DFT results

When PtCoBr₆ in C2/m (no spin) is calculated with DFT (LDA) (remark: doubtful: it includes the strain energy of another functional's geometry), the energy relative to the ferromagnetically initialized state is -383.2 meV per Co atom.
We ran PET-OMat-S (machine-learned potential) on ordered Cd₀.₆Zn₀.₄Se₀.₄Te₀.₆ in Imm2 and found that its average volume per atom is 30.9 Å³/atom.
We ran DFT-r2SCAN on ordered Si₀.₅Sn₀.₅ in I4̄ and found that its calculated minimum direct band gap is 1.112 eV.
When CrGa in Pm-3m (-1.6% uniaxial strain along [111]) is calculated with DFT-r2SCAN, the near-Fermi-level density of states (DOS, window half-width ≈ 0.4 eV) is 0.362 states/eV per atom, the maximum spin magnetic moment on a single atom is 3.639 μ_B, the ΔE vs. the undeformed cell is 2.481 meV per atom and the stress along the uniaxial loading direction (positive for tension) is -3.452 GPa.
When CoTaScSi₂ in C2/m (+2% biaxial strain in the (010) plane, other dimensions held) is calculated with MACE-MPA-0 (machine-learned potential), the ΔE vs. the undeformed cell is 14.54 meV per atom and the average in-plane stress (tensile positive) is 7.439 GPa.
We ran PET-OMat-S (machine-learned potential) on AgSrTeBr in P4/nmm and found that its arithmetic mean of the Voigt and Reuss shear moduli is 11.51 GPa, its isotropic Young's modulus in the Voigt–Reuss–Hill (VRH) scheme is 30.58 GPa, its single-crystal elastic constant C11 is 53.72 GPa, its single-crystal elastic constant C12 is 20.67 GPa, its single-crystal elastic constant C13 is 24.34 GPa and its single-crystal elastic constant C33 is 30.46 GPa.
We ran PET-OMat-S (machine-learned potential) on Y3In3Si in Imm2 and found that its E_form is -0.47 eV per atom.
We ran DFT-r2SCAN on Hf4Se in Pm-3m and found that its average volume per atom is 23.5 Å³/atom.
We ran DFT-HSE06 on Zn₃Mg₃S₅Se in P1 (+2.4% uniaxial strain along [100], other dimensions held) and found that its calculated bandgap energy is 3.55 eV.
We ran DFT-HSE06 on CuCo₂VZr₂ in P1 and found that its calculated bandgap energy is 0.00 eV.
We ran DFT-PBEsol on CsScH2P2O8 in P21/c and found that its calculated minimum direct band gap is 5.075 eV.
When PdLa in Pnma (on the lattice of PuPd) is calculated with DFT-PBEsol, the near-Fermi-level density of states (DOS, window half-width ≈ 0.2 eV) is 0.753 states/eV per atom, the arithmetic mean of the Voigt and Reuss shear moduli is 17.04 GPa, the isotropic Young's modulus in the Voigt–Reuss–Hill (VRH) scheme is 48.77 GPa, the Hill-averaged Poisson ratio is 0.431, the longitudinal acoustic velocity (polycrystalline average) is 3.881 km/s and the transverse elastic wave velocity in the polycrystal is 1.348 km/s.
We ran DFT-r2SCAN on NiMnSb₂ in P3̄m1 (remark: not the ground state) and found that its average volume per atom is 19.5 Å³/atom.
When ordered Li₀.₅Na₀.₅PbCl₃ in R3 is calculated with DFT (LDA), the calculated minimum direct band gap is 3.974 eV.
When ZrPd8 in I4/mmm is calculated with PET-OMat-S (machine-learned potential) (remark: without LO-TO splitting), the maximum zone-center phonon frequency (no LO-TO splitting) is 190 1/cm.
We ran GW (G₀W₀@r2SCAN) on LiSe in Cmce and found that its calculated bandgap energy is 2.70 eV.
We ran PET-OMat-S (machine-learned potential) on IrCu5 in R32 and found that its minimum optical phonon frequency ω_min at the Γ point (imaginary modes negative) is 95.36 1/cm.
We ran DFT-PBEsol on L10 PdNi and found that its density ρ is 10.88 g cm⁻³, its ⟨dNN⟩ is 2.589 Å, its cell length a is 2.663 Å, its length of lattice vector c is 3.555 Å and its average of the 12 shortest interatomic distances from the Ni site is 2.614 Å.
We ran DFT-r2SCAN on Sn₂PbS₃ in P3̄m1 (-1.5% uniaxial strain along [1-100]) and found that its average volume per atom is 25.1 Å³/atom.
We ran evGW@r2SCAN on lead(II) oxide in Amm2 and found that its calculated minimum direct band gap is 2.927 eV. Experiment gives PbO (P4/nmm) a smallest direct gap of 2.84 eV (300 K, optical absorption).
When Sn₂NbSe₂S₄ in C2/m (+1.5% biaxial strain in the (001) plane) is calculated with rVV10, the near-Fermi-level density of states (DOS, window half-width ≈ 0.2 eV) is 0.342 states/eV per atom, the ΔE vs. the undeformed cell is 2.735 meV per atom and the average in-plane stress (tensile positive) is 1.166 GPa.
We ran AM05 on IrAg₂Br₆ in Fm3̄m and found that its average volume per atom is 26.6 Å³/atom.
We ran DFT-HSE06 on Zn4SSe2Te in P-4m2 and found that its calculated bandgap energy is 2.23 eV.
When CrNiSb₂ in P6₃/mmc is calculated with DFT-r2SCAN (remark: not the ground state), the magnetization M is 0.96 Bohr magnetons per atom.